DFT results

According to MS2, In3GaP2Sb2 (Amm2) has a volume per atom of 28.5 Å³ per atom.
At the r2SCAN level, InLaSe3 (indium lanthanum selenide) (P2_1/m) shows a volume per atom of 29.9 Å³ per atom.
At the BEEF-vdW level, the Rh-Pt-Zn compound RhPt2Zn3 (P4/mmm) shows a volume per atom of 14.5 Å³ per atom.
At the MACE-MPA-0 (machine-learned potential) level, GaInTeS (Ima2) shows a volume per atom of 28.8 Å³ per atom.
According to PBEsol, the Nd-Pd-Pb compound NdPdPb2 (Cmcm) has a volume per atom of 26.4 Å³ per atom.
At the r2SCAN level, AuCu2Ag (P4/mmm) shows a volume per atom of 14.5 Å³ per atom.
According to TM, the Zr-Ga compound Zr2Ga (I4/mcm) has a volume per atom of 20.1 Å³ per atom. Measurements on Zr2Ga (I4/mcm) find a volume of 20.39 Å³/atom (diffraction).
At the PBEsol level, the Ag-Cu-In compound Ag2Cu2In (R-3m) shows a volume per atom of 16.0 Å³ per atom.
According to r2SCAN, pyrite-type RhO2 has a volume per atom of 9.4 Å³ per atom.
According to HSE06, YInV2O8 (yttrium indium vanadium oxide) (I-4m2) has a volume per atom of 12.7 Å³ per atom.
At the PBEsol level, Ga5As4Sb (I-4) shows a volume per atom of 23.7 Å³ per atom.
At the rVV10 level, Sn2HfS2Se4 (C2/m) shows a volume per atom of 25.9 Å³ per atom.
According to PET-OMat-S (machine-learned potential), MnCo2Ge (manganese cobalt germanide) (Cmmm) has a volume per atom of 11.9 Å³ per atom.
At the MACE-MPA-0 (machine-learned potential) level, Cd6S5O (R3) shows a volume per atom of 24.4 Å³ per atom.
According to PET-OMAD-S (machine-learned potential), Sr6Se2Te3S (Cm) has a volume per atom of 32.2 Å³ per atom.
At the BLYP level, K2PbSnAs2 (potassium lead tin arsenide) (P3m1) shows a volume per atom of 36.0 Å³ per atom.
According to r2SCAN+rVV10, the Ti-Ni-Ag-Al compound Ti3Ni2AgAl15 (Cm) has a volume per atom of 15.5 Å³ per atom.
At the PBEsol level, Ru8Ge (ruthenium germanide) (C2/m) (remark: doubtful: it relaxed to a cell whose proportions differ from the given one's by over 8%) shows a volume per atom of 13.5 Å³ per atom.
At the WC level, Pt4Au (C2/m) shows a volume per atom of 15.6 Å³ per atom.
According to PET-OMat-S (machine-learned potential), Rb2CaZn2S4 (rubidium calcium zinc sulfide) (C2/m) has a volume per atom of 25.8 Å³ per atom.
According to MACE-MPA-0 (machine-learned potential), the Mg-Pt-Ni compound Mg8Pt2Ni (C2/m) has a volume per atom of 18.7 Å³ per atom.
At the PBEsol level, the Ba-Sr-Au compound Ba3SrAu6 (Amm2) shows a volume per atom of 28.6 Å³ per atom.
At the r2SCAN level, TiNiAl5 (Cm) shows a volume per atom of 15.1 Å³ per atom.
At the HSE06 level, Mg5SSe4 (Immm) shows a volume per atom of 19.8 Å³ per atom.
According to PBEsol, Cs2UBr6 (cesium uranium bromide) (Fm-3m) has a volume per atom of 37.0 Å³ per atom.
According to rVV10, Pt2TaS3Se3 (Cm) has a volume per atom of 21.2 Å³ per atom.
At the PBEsol level, the Au-Ag compound AuAg3 (Cmcm) shows a volume per atom of 16.8 Å³ per atom.
At the HSE06 level, Co3SiGe3 (Cm) shows a volume per atom of 13.2 Å³ per atom.
According to r2SCAN+rVV10, the Ni-Au compound NiAu (P4/nmm) has a volume per atom of 13.9 Å³ per atom.
At the MACE-MPA-0 (machine-learned potential) level, the Ti-Nb-Mo-Co compound TiNbMoCo (F-43m) shows a volume per atom of 15.1 Å³ per atom.
At the MS-PBEl level, LiAlO2 (lithium aluminum oxide) (R3m) shows a volume per atom of 10.4 Å³ per atom. Measurements on LiAlO2 (P41212) find a volume of 10.43 Å³/atom (345 K, diffraction).
According to SevenNet-l3i5 (machine-learned potential), the Pd-Sn compound PdSn (P6_3/mmc) has a volume per atom of 20.8 Å³ per atom. In the lab, PdSn (Pnma) shows a volume of 18.74 Å³/atom (diffraction).